DFT results

compound; space group; system; lab value; method; theoretical VBM–CBM gap [eV]
Cs2CaI2Br2; I4/mmm, no. 139; -; -; HSEsol; 5.14
BaHfF6 (barium hexafluorohafnate); R-3, no. 148; -; -; PBE0; 10.27
Ba2SbTe; I41/amd, no. 141; spin polarization neglected; -; r2SCAN meta-GGA; 0.67
Re3PS3; P-1; -; -; HSE06 hybrid DFT; 0.91
Pt2Te3; R-3c, no. 167; -; -; optB86b-vdW; 0.00
Cs3Bi; Fm-3m; -; band gap 0.55 eV (β); r2SCAN+rVV10; 0.91
Na3SbSe3; Pm-3m, no. 221; -; -; HSE06 hybrid DFT; 0.00
MgCoAl2; P21/c, no. 14; -; -; r2SCAN+rVV10; 0.00
Rb2LiYF6; Fm-3m; -; -; r2SCAN meta-GGA; 8.10
YCu3Te3; R-3, no. 148; -; YCu3Te3 (trigonal, P-3): band gap 0.72 eV (thermal gap from conductivity); DD-r2SCANH with spin-orbit coupling; 1.06
K2SnF6 (potassium hexafluorostannate(IV)); P42/mnm, no. 136; -; -; DFT (PBE); 5.28
PdPtBe2; P21; -; -; r2SCAN meta-GGA; 0.00
BaPtTeO6; P312, no. 149; -; -; HSE06 hybrid DFT; 3.96
Cu7S6; R-3m, no. 166; -; -; r2SCAN meta-GGA; 0.00
HfSnCl6; P312, no. 149; -; -; HSE06 hybrid DFT; 4.20
Cs2Si2S5; R3, no. 146; -; -; HSE06 hybrid DFT; 4.37
RbNaH2S2; I4/m, no. 87; -; -; HSE06 hybrid DFT; 4.35
TcN (technetium mononitride); R3m, no. 160; -; -; r2SCAN meta-GGA; 0.00
Nb4Te4I3Cl9; P1; -; -; r2SCAN+D4; 0.95
NaMgBi; P4/nmm; -; -; HSE06 hybrid DFT; 0.72
Ag3AsO4; R3c; -; Ag3AsO4 (P-43n): band gap 1.6 eV (powder); HSE06 hybrid DFT; 1.43
MoRu3Ga2; P-3m1, no. 164; -; -; r2SCAN meta-GGA; 0.00
chalcopyrite LiInTe2; I-42d; -; band gap 1.5 eV (tetragonal, direct); DD-r2SCANH with spin-orbit coupling; 2.43
Ba2SnS4; Ama2, no. 40; -; -; DFT (PBE); 2.44